Simulation summary

According to DFT (PBEsol), the (010) surface of orthorhombic Mo₂NbTaW₂ (Amm2) (film thickness 6.8 Å) has a work function of 4.82 eV.

At the HSE06 hybrid DFT level, a 2D sheet of monoclinic BiSb₃Te₆ (Pm) (2-layer) shows a calculated band gap of 0.66 eV. Measurements on bulk BiSb3Te6 (alloy, R-3m) find a band gap of 0.17 eV (FTIR absorption edge).

At the DFT (PBE) level, the (010) surface of orthorhombic ordered TaAs₀.₅P₀.₅ (Imm2) (film thickness 3.4 Å) (remark: doubtful: the gap is so narrow that the bands may be crossed or inverted) shows a calculated band gap of 0.06 eV.

At the SevenNet-l3i5 (machine-learned potential) level, the (010) surface of GaAl2Bi3 (Imm2) (6.7 Å film) shows a surface energy of 0.31 J/m².